With SevenNet-l3i5 (machine-learned potential), we obtain for TiPdSi2 (Pmc21) (remark: doubtful: it relaxed to a cell whose proportions differ from the given one's by over 8%) a volume of 15.0 Å³ per atom. With PET-OMat-S (machine-learned potential), we obtain for L12 Cu3Au (Pm-3m) a volume of 13.4 Å³ per atom. Measurements on Cu3Au (Pm-3m) find a volume of 13.08 Å³/atom (diffraction). With PBE, we obtain for α-caesium chloride (+1.5% biaxial strain in the (111) plane) a volume of 37.6 Å³ per atom. In the lab, unstrained CsCl (Pm-3m) shows a volume of 34.84 Å³/atom (diffraction). Calculations on AgCu3O2 (R-3m) (at 4 GPa) with MACE-MPA-0+D3(BJ) (machine-learned potential) yield a volume of 13.4 Å³ per atom. Calculations on ScGaN2 (Imma) with PBEsol yield a volume of 10.4 Å³ per atom. With PET-OMat-S (machine-learned potential), we obtain for TaCu (P-6m2) a volume of 15.5 Å³ per atom. Calculations on Ge2Sc2Se2Te3 (Cm) with PET-OMat-S (machine-learned potential) yield a volume of 27.4 Å³ per atom. With r2SCAN+SOC, we obtain for thorium hexaboride (ThB6) (Pm-3m) (+0.8% biaxial strain in the (001) plane) a volume of 10.1 Å³ per atom. Experiment gives unstrained ThB6 (Pm-3m) a volume of 9.80 Å³/atom (diffraction). With r2SCAN, we obtain for Hf4TiN5 (I4/mmm) (-0.5% biaxial strain in the (001) plane) a volume of 11.1 Å³ per atom. Calculations on monoclinic zinc tungsten oxide (-2% biaxial strain in the (100) plane) with PET-OMat-S+D3(BJ) (machine-learned potential) yield a volume of 11.1 Å³ per atom. When unstrained ZnWO4 (P2/c) is measured, the volume is 11.03 Å³/atom (diffraction). With PBE, we obtain for Zn2SSe (P-4m2) (+1.5% biaxial strain in the (110) plane) a volume of 22.1 Å³ per atom. Calculations on InGaO3 II with LDA yield a volume of 11.4 Å³ per atom. In the lab, it shows a volume of 11.42 Å³/atom (diffraction).